Crystal & Space group & Functional & Remark & top zone-centre optical mode [cm⁻¹] & measured \\
\hline
VAlY₃S₇ & P6₃, #173 & r²SCAN & without LO-TO splitting & 484 & - \\
MoAl₂O₆ & P4₂/mnm, #136 & r²SCAN & without LO-TO splitting & 873 & - \\
Lu₂C₃N₆ & R-3c, #167 & r²SCAN & without LO-TO splitting & 2273 & highest zone-centre phonon 2080 cm⁻¹ (infrared) \\
C₅H₆AgClN₂O₄ & P-1, #2 & r²SCAN+rVV10 & without LO-TO splitting & 3509 & - \\